First-principles data

Within r²SCAN+rVV10, rhombohedral CaLaNi₂ (No. 160) is found to have a net spin moment of 0.00 μ_B/atom. Within r²SCAN+U+rVV10, monoclinic I₄MnSr (No. 12) is found to have a net spin moment of 0.00 μ_B/atom. triclinic silver(II) trifluoromethanesulfonate (No. 2) was studied in r²SCAN+rVV10, where its net spin moment equals 0.00 μ_B/atom. tetragonal ordered TiCoIrGa₀.₅Al₀.₅ (No. 115) was studied in r²SCAN, where its net spin moment equals 0.00 μ_B/atom. monoclinic Fe₂Se₄V (No. 8) was studied in r²SCAN+rVV10, where its net spin moment equals 0.00 μ_B/atom. Within r²SCAN, Y2Mn2Si2C (C2/m) is found to have a net spin moment of 0.00 μ_B/atom. alpha-dititanium trioxide was studied in r²SCAN, where its net spin moment equals 0.00 μ_B/atom. orthorhombic bilayer calcium ruthenate (No. 36) was studied in r²SCAN, where its net spin moment equals 0.33 μ_B/atom. Within r²SCAN, triclinic copper(II) monofluorophosphate (No. 2) is found to have a net spin moment of 0.00 μ_B/atom. monoclinic BaF₇FeMn (No. 14) was studied in r²SCAN+U, where its net spin moment equals 0.00 μ_B/atom. Within r²SCAN, orthorhombic lanthanum copper oxide is found to have a net spin moment of 0.00 μ_B/atom. Within r²SCAN+rVV10, triclinic PS₄V (No. 2) is found to have a net spin moment of 0.00 μ_B/atom. Within r²SCAN, CrB-type manganese monoboride is found to have a net spin moment of 1.04 μ_B/atom. As measured, it has a saturation moment per atom of 0.77 μB (10 K, vibrating-sample magnetometry). hexagonal EuIn₂P₂ (No. 194) was studied in r²SCAN+rVV10, where its net spin moment equals 1.40 μ_B/atom. Measurements on it find a saturation moment per atom of 1.408 μB (hexagonal layered Zintl phase, single crystal, magnetization). triclinic Br₈H₂OsRb (No. 2) was studied in r²SCAN+rVV10, where its net spin moment equals 0.00 μ_B/atom. Within r²SCAN+rVV10, rhombohedral EuGa₂I₆ (No. 146) is found to have a net spin moment of 0.78 μ_B/atom. Co2MnSn (Fm-3m) was studied in r²SCAN, where its net spin moment equals 1.30 μ_B/atom. As measured, it has a saturation moment per atom of 1.27 μB.